Simulation summary

InAg₂SrGe (space group Imm2, No. 44) was studied in r2SCAN meta-GGA, where its volume equals 23 Å³ per atom.
Within r2SCAN meta-GGA, Fe₆Y₂Ge₃ (space group P6̄2m, No. 189) is found to have a volume of 16 Å³ per atom.
Within r2SCAN meta-GGA, CuCoSe4 (space group P21/c) is found to have a volume of 18 Å³ per atom.
Within r2SCAN+U, Fe₂CeSr₃O₉ (space group P3̄m1, No. 164) is found to have a volume of 13 Å³ per atom.
Within r2SCAN meta-GGA, Li₁₅N₈H₉ (space group Pc, No. 7) is found to have a volume of 8 Å³ per atom.
Al₂ZnCa₂ (space group C2/m, No. 12) was studied in r2SCAN meta-GGA, where its volume equals 24 Å³ per atom.
CaNi4C (space group P6/mmm) was studied in r2SCAN meta-GGA, where its volume equals 12 Å³ per atom.
CoAc₂TlO₆ (space group P4mm, No. 99) was studied in r2SCAN+U, where its volume equals 15 Å³ per atom.
Bi₂InFr (space group C2/c, No. 15) was studied in r2SCAN+rVV10, where its volume equals 40 Å³ per atom.
AuLaTe₂ (space group Pm, No. 6) was studied in r2SCAN+rVV10, where its volume equals 30 Å³ per atom.
CeSrRb₂Br₈ (space group P2/m, No. 10) was studied in r2SCAN+rVV10, where its volume equals 40 Å³ per atom.
Within r2SCAN meta-GGA, MgSc3Zr2N6 (space group C2/m) is found to have a volume of 11 Å³ per atom.
Within r2SCAN meta-GGA, ZnIn4 (space group I4/m) is found to have a volume of 24 Å³ per atom.
AuTeCl (space group P21/c) was studied in r2SCAN+rVV10, where its volume equals 27 Å³ per atom.
In the lab, Sn4Ni3 (C2/m) shows a volume of 17.86 Å³/atom (diffraction). Within r2SCAN meta-GGA, Sn₄Ni₃ (space group C2/m, No. 12) is found to have a volume of 18 Å³ per atom.
Within r2SCAN meta-GGA, YBa₅O₆ (space group C2/m, No. 12) is found to have a volume of 20 Å³ per atom.
Within r2SCAN meta-GGA, Cu₂Mg₅Ba (space group Immm, No. 71) is found to have a volume of 24 Å³ per atom.
Within r2SCAN meta-GGA, Er₂SiO₄Se (space group Pbcm, No. 57) is found to have a volume of 14 Å³ per atom.
Within r2SCAN meta-GGA, PdCu5Si2 (space group Immm) is found to have a volume of 12 Å³ per atom.
Within r2SCAN meta-GGA, SnTaZr (space group I4/mmm, No. 139) is found to have a volume of 21 Å³ per atom.
Within r2SCAN+rVV10, C₇H₄O₂SZn (space group C2/c, No. 15) is found to have a volume of 12 Å³ per atom.
ZnPdSc (space group P6̄2m, No. 189) was studied in r2SCAN meta-GGA, where its volume equals 17 Å³ per atom.
MnAu4In (space group P4/mmm) was studied in r2SCAN meta-GGA, where its volume equals 18 Å³ per atom.
Ag5Au2Al (space group Pbam) was studied in r2SCAN meta-GGA, where its volume equals 17 Å³ per atom.